MoPt2-type Pt2W, neutral v_{Pt}, Pt-rich limit, 27-atom supercell / DFT-PBEsol / E_f 2.70 eV
hafnium disulfide, neutral v_{Hf} in a sheet, Hf-rich limit, 36-atom supercell / DFT-PBE (remark: doubtful: it includes the strain energy of another functional's geometry) / E_f 6.51 eV
tetragonal CuPSiZr (100) surface (No. 129), 5.3 Å thick / DFT (LDA) / DOS within ~0.2 eV of EF 0.686 states/eV per atom
monoclinic Ge2Si4W3 (010) surface (No. 12), 9.2 Å thick / DFT-PBEsol / nearest-neighbor distance averaged over all atoms 2.545 angstrom / geometric slab thickness excluding atomic radii 7.429 angstrom / minimum atomic pair distance r_min 2.476 angstrom
trigonal GeSeSn2Te2 (11-20) surface (No. 156), 8.7 Å thick / DFT-PBEsol / surface energy per unit area 0.32 J/m^2
orthorhombic CdO4SnZn (No. 74), neutral v_{Zn}, 28-atom supercell, elemental reference states / DFT-PBEsol / E_f 5.49 eV
SnO, In substituting for Sn in a sheet, 5.56% In / DFT-PBE / work function φ 4.62 eV
monoclinic NbSSe3Sn (No. 6) / PBE+D3(BJ) / average volume per atom 23.5 Å3/atom
hexagonal C2SiSn (10-10) surface (No. 186), 5.8 Å thick / DFT-PBE / nearest-neighbor distance averaged over all atoms 1.894 angstrom / geometric slab thickness excluding atomic radii 4.793 angstrom / minimum atomic pair distance r_min 1.743 angstrom
rhombohedral AlAs2B (11-20) surface (No. 160), 16.4 Å thick / PW91 / ionisation energy 4.55 eV
orthorhombic InMg (No. 65), Cd_{Mg}, biaxially strained by -2% in the (110) plane ({100} in cubic notation), substituted fraction 1/16 / DFT-PBE / lattice parameter a 4.516 angstrom / b 4.734 angstrom / unit-cell edge length c 4.343 angstrom / avg. dopant–NN distance (12 neighbors) 3.214 angstrom / change in average atomic volume 0.205 %
Be2GaTi3 (P-3m1) / DFT-r2SCAN / DOS within ~0.2 eV of EF 0.685 states/eV per atom
PdS2 (Pbca), (010) surface, 8.4 Å film / WC / DOS within ~0.2 eV of EF 0.438 states/eV per atom
orthorhombic HfN4NbTi2 (No. 25), neutral v_{Ti} (site 2 of 2), 32-atom supercell, elemental reference states / DFT-PBE (remark: doubtful) / E_f 2.36 eV
NiAs-type chromium antimonide / PET-OMat-S (machine-learned potential) / formation enthalpy 0.11 eV/atom; vs measured: formation enthalpy = -5.999 kJ/mol (powder, 298 K, high-temperature direct synthesis calorimetry)
rhombohedral Pd4Se7Te (No. 146) / PET-OMAD-S (machine-learned potential) / average volume per atom 19.9 Å3/atom
rhombohedral NiPtTe2 (No. 160), neutral Te_{i}, 28-site supercell / DFT-PBE / DOS within ~0.4 eV of EF 0.502 states/eV per atom
cubic manganese (110) surface (No. 225), 16.1 Å thick / DFT-PBE (remark: doubtful) / work function φ 4.33 eV; vs measured: Mn (I-43m): work function = 3.9 eV (polycrystal, preferred literature value)
Co (Fm-3m), neutral Co interstitial, 27-atom cell, from the pure elements / DFT-PBEsol / E_f 5.17 eV
MnP-type nickel monosilicide (100) surface, 7.7 Å thick / DFT-PBEsol / work function φ 4.90 eV; vs measured: NiSi (Pnma): work function = 4.84 eV (approximate value)
Pd2SbHg (Fm-3m), neutral Sb vacancy, 32-atom cell / revPBE / DOS within ~0.4 eV of EF 0.385 states/eV per atom
rhombohedral zinc silicon nitride (11-20) surface (No. 160), 9.2 Å thick / DFT-PBE / CBM depth below vacuum 4.28 eV
WMoSe2Te2 (P-6m2), neutral Mo vacancy, under -0.75% of biaxial strain in the (0001) plane (on the ordered crystal's own axes), 24-atom cell / vdW-DF (remark: doubtful: the moment doesn't fit the electron count, so bands are partly filled on this k-mesh) / net spin magnetisation per cell 1.185 Bohr magnetons / largest local spin magnetic moment μ_spin 0.190 Bohr magnetons
zinc-blende GaN (F-43m), (110) surface, 7.9 Å film / DFT-r2SCAN (remark: doubtful: it includes the strain energy of another functional's geometry) / surface energy per unit area 2.17 J/m^2
trigonal Hf2SeTe3 (No. 156), neutral v_{Te} (site 3 of 3), 24-atom supercell, elemental reference states / SCAN (remark: doubtful: it includes the strain energy of another functional's geometry) / E_f 0.77 eV
nickel, slab model of the (111) surface, ~10 Å thick / DFT-PBEsol / lattice parameter a 2.451 angstrom / nearest-neighbor distance averaged over all atoms 2.435 angstrom / thickness d from the bottommost to the topmost atom 7.953 angstrom
orthorhombic Ge2N2O (010) surface (No. 36), 8.7 Å thick / DFT-PBEsol / surface energy per unit area 1.61 J/m^2
trigonal CoPd (No. 164) / PBE+rVV10L / DOS within ~0.2 eV of EF 0.782 states/eV per atom / average electron speed at the Fermi level 4.038 10⁵ m/s / degree of spin polarisation around EF -53.77 % / largest local spin magnetic moment μ_spin 1.798 Bohr magnetons; vs measured: CoPd (phase not stated): ordered moment = 1.97 μB (for Co, neutron diffraction)
hexagonal F10NaSb3 (No. 173) / HSE06@PBE / theoretical largest energy gap near the Fermi level 6.323 eV / theoretical HOMO-LUMO gap 6.323 eV; vs measured: band gap = 5.0 eV
trigonal CMoSiW (No. 156), neutral v_{C}, 36-atom supercell, elemental reference states / DFT-r2SCAN / E_f 1.81 eV
Fe (Fm-3m), (111) surface, 21.6 Å film / DFT-PBEsol (remark: doubtful) / work function φ 5.31 eV; vs measured: Fe (bcc, Im-3m): work function = 4.81 eV (single crystal, (111) face, photoemission)
SnGe (P3m1), Sc substituting for Sn (site 1 of 4), 6.25% Sc / DFT-r2SCAN / theoretical HOMO-LUMO gap 0.000 eV